Simulation summary

r²SCAN+rVV10 gives LaPtH₃ (space group No. 63) a highest plasma frequency of 6.09 eV and a ratio of the highest to the middle plasma frequency of 1.3.
r²SCAN predicts that Bi₂Sn₂Te₅ (space group No. 164) has a net magnetic moment of 0.00 μB/atom.
r²SCAN predicts that polonium dioxide (space group No. 60) has a calculated least direct gap of 2.73 eV.
r²SCAN gives TcAlB (space group No. 63) a volume of 11.1 Å³/atom.
r²SCAN+rVV10 gives ullmannite-type IrSbSe a calculated least direct gap of 1.67 eV.
r²SCAN gives Ce2BiN2 (space group I4/mmm) a formation energy of -1.48 eV/atom.
r²SCAN predicts that ZrPI (space group R-3m) has a mean electron effective mass of 1.13 m_e.
r²SCAN+rVV10 gives Sr3Zn3Sb4 (space group I-43d) a formation energy of -0.76 eV/atom.
optB86b-vdW gives palladium diselenide (space group No. 15) a formation energy of -0.29 eV/atom.
r²SCAN gives ZrNb₂O₆F₂ (space group No. 35) a net magnetic moment of 0.00 μB/atom.
r²SCAN gives monoclinic sodium antimony disulfide a calculated least direct gap of 1.24 eV. In the lab, NaSbS2 (alloy, Fm-3m) shows a smallest direct gap of 2.0 eV (film, optical absorption).
HSE06 predicts that Cs₂(N₃)Cl (space group No. 139) has a calculated band gap of 5.37 eV.
HSE06 predicts that tin(II) carbonate (space group No. 160) has a calculated least direct gap of 4.41 eV and a calculated band gap with spin-orbit coupling of 4.22 eV.
r²SCAN+rVV10 predicts that PdSi₃As₄ (space group No. 121) has a formation energy of -0.05 eV/atom.
DD-r²SCANH with spin-orbit coupling gives Na₄OI₂ (space group No. 139) a calculated band gap of 5.16 eV.
PBEsol gives scandium aluminate (space group No. 161) a density of 4.09 g/cm³. Experiment gives ScAlO3 (perovskite, Pnma) a density of 4.28 g/cm³.
r²SCAN gives CaSnO3 (space group Imma) a strength of the strongest infrared line of 508 km/mol per formula unit, a strength per volume of all the infrared lines of 59.79 km/mol per Å³, a share of the strongest infrared line in the strength of all of 14 % and a highest vibration at Γ, without the longitudinal shift of 753 cm⁻¹.
phonons alone in PBEsol, at 300 K predicts that niobium germanium carbide MAX phase has a mean free path of electrons at 300 K of 7.4 nm.
r²SCAN+rVV10 predicts that NaHgSb (space group No. 186) has a formation energy of -0.34 eV/atom.
PBEsol with the coupling to phonons predicts that IrPtP (space group No. 216) has a Sommerfeld coefficient γ of 9.82 mJ/(mol K²).
r²SCAN+rVV10 gives RbSbSeS (space group No. 9) a volume of 33.5 Å³/atom.
r²SCAN predicts that Na₂NiRuAs₂ (space group No. 11) (remark: the magnetic order is undecided) has a net magnetic moment of 0.00 μB/atom.
r²SCAN predicts that mercury peroxide (space group No. 58) has a net magnetic moment of 0.00 μB/atom.
HSE06 gives AlWO₄ (space group No. 12) a calculated band gap of 2.35 eV.
r²SCAN, of the electrons alone, at long wavelengths gives Ba4Ti3O10 (space group Fmm2) a refractive index of 2.234 and a birefringence of 0.058.
r²SCAN, for the best-conducting or the mean polarisation predicts that bismuth antimonide (space group No. 107) has an energy of the lowest plasmon for the best-conducting or the mean polarisation of 5.70 eV.
r²SCAN gives NaRhH3 (space group P63/mmc) a volume of 9.7 Å³/atom.
HSE06 predicts that silver selenite (space group No. 8) has a calculated least direct gap of 3.72 eV.
r²SCAN, static, by perturbation theory predicts that RbSCN (space group Ima2) has a powder's static d of 1.51 pm/V and a static d for like polarisations in the best direction of 2.64 pm/V.
phonons alone in r²SCAN, at 300 K gives BaSn₃ (space group No. 194) a mean free path of electrons at 300 K in r2SCAN of 5.1 nm.
r²SCAN+D4 predicts that uranyl bromide (space group No. 139) has a calculated band gap of 1.16 eV.
HSE06 gives ScNiP (space group No. 216) a calculated least direct gap of 1.71 eV.